Computed values

According to vdW-DF-C09, ordered CoAgIn1.5Al1.5 [#6] ((001)-plane biaxial strain: -3%) has an average volume per atom of 17.3 Å³ per atom.
According to MEAM (force field), dhcp Pd has an average volume per atom of 14.7 Å³ per atom. In the lab, Pd (Fm-3m) shows a volume of 14.71 Å³/atom (diffraction).